Simulation summary

Within AM05, Bi(Te) (site 6 of 6) in Be₂HgZn₃Te₆ (space group Cm) (1 out of 18) (remark: doubtful: it includes the strain energy of another functional's geometry) is found to have a ΔE_sub of 1.88 eV.
Within r2SCAN+rVV10, PbCdOCl2 (space group P21/c) is found to have a hole conductivity effective mass (directional harmonic mean) of 2.064 m_e.
A neutral Sn interstitial in ZnSn2 (space group Fm-3m) (24-atom cell) was studied in HSE06 (remark: doubtful), where its density of states within about 0.4 eV of the Fermi energy equals 0.421 states/eV per atom.
The (11-20) surface of Mo3MnGa2C2 (space group P3m1) (4.5 Å film) was studied in PBEsol+DMFT, where its largest paramagnetic-state d-shell local moment at long times equals 3.393 Bohr magnetons and its largest unscreened (instantaneous) d-shell local moment equals 3.585 Bohr magnetons.
Within HSE06, Ga(Si) (site 2 of 3) in WGeSi (space group Fmm2) (1 out of 12) is found to have a density of states within about 0.4 eV of the Fermi energy of 0.154 states/eV per atom.
Within r2SCAN+SOC, a Ta₂AlC MAX phase(112̄0) slab (7.7 Å thick film) is found to have a density of states within about 0.2 eV of the Fermi energy of 0.563 states/eV per atom.
La₂CrO₆ (space group C2/c) was studied in HSE06, where its a equals 14.48 Å, its unit-cell edge length b equals 4.390 Å, its c-axis lattice parameter equals 8.445 Å, its ρ equals 5.518 g/cm³, its average nearest-neighbor distance equals 1.954 Å and its interaxial angle β in the conventional cell equals 107.3 degrees. Experiment gives La2CrO6 (C2/c) a = 14.319, b = 4.401, c = 8.482 Å (powder XRD, on the paper's own axes).
Within rVV10, a neutral Mo vacancy (next to 6 Te) in TaMoSe2Te2 (space group P3m1) (36-atom cell) (remark: doubtful) is found to have a total magnetization of the cell of 0.616 Bohr magnetons and a maximum local spin moment of 0.131 Bohr magnetons.
Cd substituting for Al in HfRh4Zn2Al (space group P4/mmm) (1 in 4) was studied in r2SCAN, where its a equals 4.323 Å, its c-axis lattice parameter equals 6.139 Å, its avg. dopant–NN distance (8 neighbors) equals 2.689 Å and its volume change per atom equals 1.372 %.
Within rev-vdW-DF2, Hf(Zr) (13-fold site) in Zr₅Ru (space group C2/m) (1 out of 30) is found to have a density of states within about 0.4 eV of the Fermi energy of 1.158 states/eV per atom.
Ti2Cr2CN3 (space group R-3m) was studied in LDA, where its density of states within about 0.2 eV of the Fermi energy equals 0.976 states/eV per atom and its maximum local spin moment equals 0.000 Bohr magnetons.
Within r2SCAN, a neutral As-on-Pd antisite (10-fold site) in Ca2Pd6As3 (space group P31m) (33-atom cell) is found to have a density of states within about 0.4 eV of the Fermi energy of 0.340 states/eV per atom.
Mn₄GaGe (space group Cmcm) was studied in SevenNet-l3i5 (machine-learned potential), where its bulk modulus B0 equals 71 GPa.
The (001) surface of Y2Zr2N3 (space group C2/m) (16.6 Å film) was studied in LDA (remark: doubtful: it includes the strain energy of another functional's geometry), where its E_surf equals 1.98 J/m².
Mg2ZnCdS3Se (space group P4/mmm) was studied in rMS-RPBEl (remark: doubtful: the cell and its end members may not have kept one structure), where its energy of mixing ΔE_mix (reference states: Mg₂Cd₂S₃Se and Mg₂Zn₂S₃Se, both in space group P4/mmm) equals 23.03 meV/atom.
Mg₂Co₃Ga (space group P6₃/mmc) was studied in HSE06, where its net spin moment equals 0.80 μ_B/atom.